Compound  Space group  System  observed  Theory  Remark  Result
InNaO  P4/mmm  -  -  SevenNet-0 (machine-learned potential)  without LO-TO splitting  highest zone-center phonon frequency 237 cm-1
La2CoNiTe6  R-3  -  -  DFT (PBE)  -  density of states within about 0.2 eV of the Fermi level 0.607 states/eV per atom
ordered In₀.₇₅Ga₀.₂₅N  Pm  under biaxial strain of +1.5% in the (001) plane, other dimensions fixed  -  CHGNet 0.3.0+D3(BJ) (machine-learned potential)  -  energy relative to the unstrained cell 4.896 meV/atom; mean in-plane stress, positive in tension 3.463 GPa
ordered Mg₀.₇₅Zn₀.₂₅O  R3̄m  ε_biax = -1% in the (0001) plane  -  DFT (PBE)  -  calculated smallest direct gap 3.210 eV
ordered Hf₀.₅Zr₀.₅O₂  Pc  pressure: 3 GPa  -  DFT (PBE)  -  longest distance from Hf to its first shell of neighbours 2.248 Å; change in volume -1.595 %
C15 ZrV₂  Fd3̄m  ε_biax = +2.4% in the (001) plane  -  DFT (r2SCAN)  -  density of states within about 0.2 eV of the Fermi level 2.081 states/eV per atom; energy relative to the unstrained cell 2.318 meV/atom; mean in-plane stress, positive in tension 0.886 GPa
HAlO₂  Pnma  same cell size and shape as HGaO₂  -  rSCAN  -  hole mass (harmonic mean over directions) 2.195 m_e
Mg7V  I4/mmm  +1.2% biaxial strain in the (110) plane  -  DFT (PBE)  -  net magnetic moment 0.00 μB/atom
TiSiO4  P-3m1  -  -  DFT (PBEsol)  -  hole mass (harmonic mean over directions) 1.130 m_e; shear modulus (Hill average) 29.46 GPa; Young's modulus (Hill average) 81.43 GPa; elastic constant C11 150.4 GPa; elastic constant C12 86.39 GPa
quartz (silicon dioxide)  P3₂21  ε_biax = -1.2% in the (0001) plane  unstrained SiO2 (P3121): volume 12.56 Å³/atom (diffraction)  DFT (PBEsol)  -  volume 12.6 Å³/atom
RuIrCo intermetallic  P3m1  pressure: 12 GPa  -  DFT (PBEsol)  -  change in volume -3.518 %
LuReNiAl  F-43m  -  -  DFT (PBE)  -  calculated band gap 0.00 eV